Simulation summary

rock-salt calcium selenide (Fm-3m, No. 225) by AM05 => a-axis length 5.889 Å; vs expt.: a = 5.92 Å (cF8)
beta-gallium nitride by r2SCAN0 => a-axis length 4.471 Å; vs expt.: a = 4.503 Å (zincblende, 300 K)
cementite (iron carbide) by rev-vdW-DF2 => a-axis length 4.987 Å, unit cell dimension b 6.692 Å, c-axis lattice parameter 4.442 Å; vs expt.: a = 5.085, b = 6.736, c = 4.514 Å (4 K, diffraction, on the paper's own axes)
cubic perovskite barium iridate by rVV10 => a-axis length 4.086 Å; vs expt.: a = 4.101 Å (diffraction)
tetragonal barium copper sulfur fluoride (P4/nmm, No. 129) by vdW-DF2 => a-axis length 4.255 Å, c-axis lattice parameter 9.257 Å; vs expt.: a = 4.123, c = 9.033 Å
chalcopyrite AGSe (I-42d, No. 122) by DFT (PBEsol) => a-axis length 5.922 Å, c-axis lattice parameter 11.101 Å; vs expt.: a = 5.985, c = 10.9 Å (chalcopyrite, 298 K)
orthorhombic Tl3AsS4 (Pnma, No. 62) by rev-vdW-DF2 => a-axis length 8.933 Å, unit cell dimension b 10.858 Å, c-axis lattice parameter 9.152 Å; vs expt.: a = 8.894, b = 10.855, c = 9.079 Å (diffraction, on the paper's own axes)
alpha-magnesium by r2SCANh => a-axis length 3.200 Å, c-axis lattice parameter 5.087 Å; vs expt.: a = 3.2, c = 5.2 Å (hcp, 298 K)
demicheleite-(I) (bismuth sulfoiodide) by DFT (PBE) (remark: it relaxed far from the starting structure) => a-axis length 8.871 Å, unit cell dimension b 4.200 Å, c-axis lattice parameter 11.313 Å; vs expt.: a = 8.513, b = 4.176, c = 10.262 Å (powder X-ray diffraction, on the paper's own axes)
cubic potassium (Im-3m, No. 229) by HSE06 hybrid DFT => a-axis length 5.324 Å; vs expt.: a = 5.225 Å
trigonal bismuth telluroiodide (P3m1, No. 156) by BEEF-vdW => a-axis length 4.465 Å, c-axis lattice parameter 7.534 Å; vs expt.: a = 4.31, c = 6.83 Å (CdI2 type (C6))
orthorhombic BaEr2ZnO5 (Pnma, No. 62) by PBE+D3 => a-axis length 12.236 Å, unit cell dimension b 5.671 Å, c-axis lattice parameter 7.017 Å; vs expt.: a = 7.045, b = 12.298, c = 5.694 Å (orthorhombic green phase (BaY2CuO5 type), (Pbnm setting, x-ray powder Rietveld refinement, on the paper's own axes)
scheelite-type PWO (I41/a, No. 88) by PBE+U => a-axis length 5.547 Å, c-axis lattice parameter 12.235 Å; vs expt.: a = 5.451, c = 12.034 Å (scheelite type)
CsGdZnTe3 (Cmcm) by DFT (PBE) => a-axis length 4.474 Å, unit cell dimension b 17.351 Å, c-axis lattice parameter 11.853 Å; vs expt.: a = 4.416, b = 16.715, c = 11.699 Å (153 K, diffraction, on the paper's own axes)
rhombohedral nickel orthotellurate (R3, No. 146) by r2SCAN+U => a-axis length 5.117 Å, c-axis lattice parameter 13.805 Å; vs expt.: a = 5.109, c = 13.767 Å (292 K, diffraction)
trigonal iron(II) bromide (P-3m1, No. 164) by rev-vdW-DF2 => a-axis length 3.677 Å, c-axis lattice parameter 6.186 Å; vs expt.: a = 3.74, c = 6.17 Å (CdI2 type)
MgCr2O4 (Fd-3m) by vdW-DF-cx => a-axis length 8.322 Å; vs expt.: a = 8.33 Å (spinel)
weissbergite (thallium antimony sulfide) by r2SCAN meta-GGA => a-axis length 6.245 Å, unit cell dimension b 6.450 Å, c-axis lattice parameter 11.872 Å, unit-cell parameter α 101.13 deg, interaxial angle β 97.42 deg, γ 104.02 deg; vs expt.: a = 6.123, b = 6.293, c = 11.838 Å (on the paper's own axes)
Mn3Sn (P63/mmc) by DFT (PBE) => a-axis length 5.494 Å, c-axis lattice parameter 4.391 Å; vs expt.: a = 5.66, c = 4.52 Å (Ni3Sn (D0_19) type, single-phase alloy near 21.4 at.% Sn, X-ray diffraction)
alpha-arsenic by BEEF-vdW (remark: it relaxed far from the starting structure) => a-axis length 3.646 Å, c-axis lattice parameter 16.216 Å; vs expt.: a = 3.76, c = 10.55 Å (α (A7), hexagonal axes)
B2 LuIr (Pm-3m) by vdW-DF2 => a-axis length 3.446 Å; vs expt.: a = 3.33 Å (CsCl type)
D024 TiNi3 by HSE06+D3 => a-axis length 4.959 Å, c-axis lattice parameter 8.118 Å; vs expt.: a = 5.101, c = 8.307 Å (D0_24)
B2 NiGa (Pm-3m, No. 221) by RPBE => a-axis length 2.945 Å; vs expt.: a = 2.887 Å
alpha-magnesium hydride (P42/mnm, No. 136) by SCAN => a-axis length 4.468 Å, c-axis lattice parameter 2.983 Å; vs expt.: a = 4.517, c = 3.02 Å (tetragonal)